Computed values

## alpha-niobium(IV) oxide (space group #88)
B3LYP results
Debye temperature: 602 K
expt.: Debye temperature 591 K (single crystal, 295 K, from elastic constants, ultrasonic pulse transit times)

## zinc telluride (space group #216)
HSEsol results
Debye temperature: 232 K
expt.: Debye temperature 225 K (from low-temperature elastic constants, on a single crystal)